[PET-OMAD-S (machine-learned potential)] ordered HgSe0.5Te0.5 (P3m1): enthalpy of formation = -0.15 eV/atom
[PET-OMat-S+D3(BJ) (machine-learned potential)] C9H5F3MoO3 (P1), at 8 GPa (remark: without LO-TO splitting): maximum zone-center phonon frequency (no LO-TO splitting) = 3290 cm⁻¹ [measured: C9H5F3MoO3 (P1) at ambient pressure: highest zone-centre phonon 3126 cm⁻¹ (ATR infrared spectroscopy)]
[r2SCAN meta-GGA] SrTa2O6 (P-31m) (remark: doubtful): harmonic mean of the directional hole effective masses = 4.462 mₑ
[HSE06 hybrid DFT] Sb6AlN3As4 (R3m): theoretical band gap Eg = 0.00 eV
[HSE06 hybrid DFT] Ta7Cr (I4/mmm), fixed V7Cr cell: theoretical band gap Eg = 0.00 eV
[vdW-DF-cx] SrMgYTaO6 (F-43m): enthalpy of formation = -3.23 eV/atom
[r2SCAN+rVV10] C6H12O6Re2S2 (P-1) (remark: doubtful): lattice parameter b = 7.326 Å [measured: a = 6.044, b = 7.345, c = 7.84 Å (single crystal, 173 K, single-crystal X-ray diffraction, on the paper's own axes)]
[WC] LaZr2Pb (Cmcm): enthalpy of formation = -0.32 eV/atom
[r2SCAN meta-GGA] Ni3In (P63/mmc), uniaxial strain ε = -0.8% along [0001]: DOS within ~0.2 eV of EF = 0.826 states/eV per atom, degree of spin polarisation around EF = -59.66 %, maximum local spin moment = 0.318 μB, total energy per atom referenced to zero strain = 0.583 meV per atom, uniaxial normal stress (compression negative) = -1.978 GPa
[GGA-PBEsol] InCuO (P21/m), at 1.5 GPa: volume per atom = 16.1 Å^3/atom
[r2SCAN meta-GGA] CaTiF6 (Fm-3m), (001)-plane biaxial strain: -1%: theoretical minimum direct band gap = 5.394 eV
[MACE-MPA-0 (machine-learned potential)] IrCo5Ni4 (P3m1): volume per atom = 11.5 Å^3/atom
[HSE06+D3(BJ)] CTe2 (Pbcn), at 1 GPa: theoretical band gap Eg = 0.42 eV
[mBJ] Al5PAs3Sb (C2), 50% unlike-species pairs, C2 ordering: average electron effective mass = 0.42 mₑ
[GGA-PBEsol] Zr2CrAg (P4/mmm): DOS within ~0.2 eV of EF = 1.026 states/eV per atom, Fermi-surface average of vF = 3.068 10⁵ m/s
[evGW@r2SCAN] ferroelectric LiTaO3: theoretical band gap Eg = 6.15 eV [measured: band gap 4.6 eV]
[r2SCAN meta-GGA] RbLiHgTe2 (I-4m2): elastic constant C13 = 11.35 GPa, elastic constant C33 = 32.61 GPa, elastic constant C44 = 6.84 GPa, Poisson's ratio (Hill) = 0.290, isotropic aggregate VP = 2.446 km/s, polycrystalline transverse sound velocity = 1.330 km/s
[GGA-PBEsol] LuF3 (P63/mmc) (remark: doubtful: two programs disagree under PBEsol): harmonic mean of the directional hole effective masses = 2.152 mₑ
[r2SCAN meta-GGA] B2 TiRu (Pm-3m), +4.5% shear strain between [110] and [001]: average nearest-neighbor distance = 2.602 Å, smallest first-neighbour distance of ruthenium = 2.602 Å, longest Ru bond length in the first coordination shell = 2.715 Å
[HSE06 hybrid DFT] Hf2TaVCr8 (P-4m2): theoretical band gap Eg = 0.00 eV
[PET-OMAD-S (machine-learned potential)] Ba6NiAu (P-31c), +0.75% shear strain between [1-100] and [0001]: total energy per atom referenced to zero strain = 0.056 meV per atom, shear stress σs = 0.054 GPa
[TM] BaPdSb2 (Cmcm) (remark: doubtful: it includes the strain energy of another functional's geometry): enthalpy of formation = -0.85 eV/atom
[DFT-LDA] MoSe2 (P-6m2), at 4 GPa: theoretical band gap Eg = 0.64 eV [measured: MoSe2 (2H, P63/mmc) at ambient pressure: band gap 1.1 eV (indirect, bulk)]
[PBEsol+SOC] UIr2Si2 (P4/nmm) (remark: not the ground state): DOS within ~0.2 eV of EF = 1.290 states/eV per atom, maximum local spin moment = 0.781 μB, magnitude of the largest atomic orbital magnetic moment = 1.308 μB [measured: ordered moment 0.1 μB (for U, neutron diffraction)]